- FeBr3 [R-3], pressurized to 2 GPa: LDA largest atomic spin magnetic moment 3.713 Bohr magnetons; vs measured: FeBr3 (R-3) at ambient pressure: ordered moment 4.9 μB (single crystal, for Fe, 4.8 K, single-crystal neutron diffraction)
- Cs2RuCl5Br [I4mm], -1.5% uniaxial strain along [100]: HSE06 largest atomic spin magnetic moment 1.655 Bohr magnetons
- CaFeSb2O6 [R3]: LDA+U largest atomic spin magnetic moment 3.602 Bohr magnetons
- CsOsF6 [R-3m]: mTASK largest atomic spin magnetic moment 2.526 Bohr magnetons
- Mg2CoO3 [Immm]: r2SCAN (remark: not the ground state; doubtful: a reported test of magnetic order or of stability may not show what is said of it) largest atomic spin magnetic moment 2.607 Bohr magnetons
- Sr2IrBiO6 [P-1]: HSE06 (remark: not the ground state) largest atomic spin magnetic moment 1.039 Bohr magnetons
- Ca2NiN2 [I4/mmm], [001], [110] shear strain component = +1.2%: AM05 largest atomic spin magnetic moment 0.935 Bohr magnetons
- FeVAs2O8F2 [P-1]: PBEsol largest atomic spin magnetic moment 3.741 Bohr magnetons
- MnSeO4 [Cmcm], (001) biaxial strain, ε = -1.5%: PBEsol largest atomic spin magnetic moment 4.430 Bohr magnetons, strain-induced change in total energy 2.609 meV per atom, mean in-plane normal stress in the tension-positive convention -1.916 GPa; vs measured: unstrained MnSeO4 (α, NiSO4 type, Cmcm): ordered moment 4.76 μB (for Mn, 5 K, neutron diffraction)
- BaAgCrTe3 [P21/m], in the ferromagnetic phase: r2SCAN largest atomic spin magnetic moment 3.387 Bohr magnetons
- NiAl2S4 [C2/m]: PBEsol+SOC largest atomic spin magnetic moment 0.992 Bohr magnetons, magnitude of the largest atomic orbital magnetic moment 0.087 Bohr magnetons
- Cs2LiMnH6 [P-3m1]: PBEsol+SOC largest atomic spin magnetic moment 2.052 Bohr magnetons
- KNiRhCl6 [P-31m]: PBEsol+SOC largest atomic spin magnetic moment 1.230 Bohr magnetons, magnitude of the largest atomic orbital magnetic moment 0.108 Bohr magnetons, relative energy vs. P312 ordering 69.44 meV per atom
- LiY2RuO6 [C2/m]: PBEsol+SOC largest atomic spin magnetic moment 1.918 Bohr magnetons, magnitude of the largest atomic orbital magnetic moment 0.028 Bohr magnetons
- GdVO4 [P4/nbm]: PBEsol largest atomic spin magnetic moment 6.885 Bohr magnetons
- SrMnBi2 [I-4m2], at 1.5 GPa: WC largest atomic spin magnetic moment 4.007 Bohr magnetons; vs measured: SrMnBi2 (I4/mmm): ordered moment 3.75 μB (for Mn, at 10 K, by neutron diffraction, on a single crystal)
- Cu2GaVS4 [I-4]: LC-ωPBE largest atomic spin magnetic moment 1.890 Bohr magnetons
- MnS6F2 [C2/m], (010) biaxial strain, ε = -1.2%: OFR2 largest atomic spin magnetic moment 4.492 Bohr magnetons
- Fe3N8 [R-3m], ++− spin pattern: HSE06 largest atomic spin magnetic moment 1.001 Bohr magnetons, energy difference E − E(ferromagnetic start) 44.04 meV per Fe atom
- ZnMn2TiO6 [R3], (0001) biaxial strain, ε = -1.5%: r2SCAN+rVV10 largest atomic spin magnetic moment 4.087 Bohr magnetons, strain-induced change in total energy 5.481 meV per atom, mean in-plane normal stress in the tension-positive convention -5.857 GPa
- Gd3RuO7 [Cmcm], (010) biaxial strain, ε = -0.75%: PBEsol largest atomic spin magnetic moment 6.796 Bohr magnetons, strain-induced change in total energy 1.729 meV per atom, mean in-plane normal stress in the tension-positive convention -2.600 GPa
- SrCuCrS3 [Cmcm], spins 120° spiral: HSE06 largest atomic spin magnetic moment 3.028 Bohr magnetons
- CsKMoBr6 [F-43m]: HISS largest atomic spin magnetic moment 1.666 Bohr magnetons
- Cs2RuI6 [Fm-3m]: PBEsol+SOC largest atomic spin magnetic moment 1.201 Bohr magnetons, magnitude of the largest atomic orbital magnetic moment 0.302 Bohr magnetons
- α-oxygen (O), pressurized to 1.5 GPa: r2SCAN+D3(BJ) largest atomic spin magnetic moment 0.659 Bohr magnetons
- CuMoF6 [R-3]: HSE06 (remark: doubtful) largest atomic spin magnetic moment 1.631 Bohr magnetons
- Rb2MgMnF6 [Fm-3m], spins antiparallel between neighbouring (001) planes: r2SCAN largest atomic spin magnetic moment 4.617 Bohr magnetons, energy difference ΔE with respect to the ferromagnetically initialised state -0.78 meV per Mn atom
- CaCuTiH6 [F-43m]: AM05 largest atomic spin magnetic moment 0.831 Bohr magnetons
- Ba3IrO6 [C2/m], (010) biaxial strain, ε = +1.2%: vdW-DF-cx largest atomic spin magnetic moment 1.441 Bohr magnetons
- EuCuSF [P4/nmm], +1% [001] uniaxial strain: HSE06 largest atomic spin magnetic moment 6.707 Bohr magnetons
- CsYMnCl6 [P-31c]: r2SCAN largest atomic spin magnetic moment 4.535 Bohr magnetons, relative energy vs. P312 ordering -0.054 meV per atom
- Ag2MnSiSe4 [I-4], lattice parameters set to Na2MnSiSe4 values: HSE06 largest atomic spin magnetic moment 4.509 Bohr magnetons